Simulation summary

compound & symmetry & system & functional & V/N [Å³/atom] & lab value \\
\hline
rhombohedral Pd₃Ni₃Ag₂AuSn₆ & R3, rhombohedral & - & HSEsol & 17.4 & - \\
Hf5Bi4 & I4/m & +0.8% biaxial strain in the (001) plane & DFT-r2SCAN & 26.4 & - \\
SrMgF4 & Cmcm & - & DFT-HSE06 & 13.8 & SrMgF4 (P21): volume = 13.31 Å³/atom (298 K, diffraction) \\
CrMo3C2N2 & P-6m2 & - & MACE-MPA-0 (machine-learned potential) & 9.8 & - \\
tetragonal Cs₂SnCl₄I₂ & I4/mmm, tetragonal & - & PET-MAD-S 1.6+D3(BJ) (machine-learned potential) & 34.9 & - \\
In5Ga3Te8 & Pm & +1% biaxial strain in the (001) plane & DFT-PBEsol & 28.2 & - \\
monoclinic Ag₂ZnSiSe₂Te₂ & C2, monoclinic & - & PET-MAD-S 1.6 (machine-learned potential) & 26.8 & - \\
rhombohedral Pb₇Se₆Te & R3m, rhombohedral & - & DFT-PBEsol & 37.4 & - \\